Simulation summary

We ran DFT (PBEsol) on InSc3O6 (space group R3) (+2% biaxial strain in the (0001) plane, other dimensions held) and found that its energy relative to the unstrained structure is 13.21 meV atom⁻¹ and its half-trace of the in-plane stress tensor (compression negative) is 8.519 GPa.
We ran PET-OMat-S+D3(BJ) (machine-learned potential) on monoclinic BeGa2O4 (space group P21/m) (+1.2% biaxial strain in the (001) plane) and found that its atomic volume is 11.6 Å3/atom.
When TiVSi4 (space group Amm2) is calculated with revPBE (remark: doubtful: it includes the strain energy of another functional's geometry), the formation energy is -0.37 eV per atom.
We ran PET-OMat-S (machine-learned potential) on trigonal Ga2AlNSb2 (space group P3m1) and found that its stiffness matrix element C11 is -18.62 GPa, its stiffness matrix element C12 is 119.8 GPa, its stiffness matrix element C13 is 36.62 GPa, its stiffness matrix element C33 is 104.4 GPa and its stiffness matrix element C44 is 4.39 GPa.
When cubic BAl3N4 (space group P-43m) is calculated with HSE06 hybrid DFT, the calculated smallest direct gap is 4.665 eV.
When rocksalt HfN is calculated with DFT (PBE), the crystal density is 13.64 g/cm3, the avg. NN distance r_NN is 2.271 Å, the a-axis lattice constant is 4.542 Å and the shortest Hf–X distance (X any atom) is 2.271 Å. In the lab, it shows a density of 13.94 g/cm³ (fcc) and a = 4.518 Å (fcc).
We ran revTPSS on rhombohedral BiFeO3 (space group R3m) and found that its DOS near E_F (about ±0.2 eV) is 0.512 states/eV per atom, its spin polarization ratio near the Fermi energy is -57.87 % and its maximum local spin moment is 2.997 μB. As measured, BiFeO3 (rhombohedrally distorted perovskite, R3c) has an ordered moment of 4.11 μB (single crystal, for Fe).
We ran DFT (PBE) on SnGe3Si2N8 (space group Pm) (remark: doubtful: the result may have an error that comes from the set-up or the analysis) and found that its longest center-to-vertex distance in the N coordination polyhedron is 2.012 Å.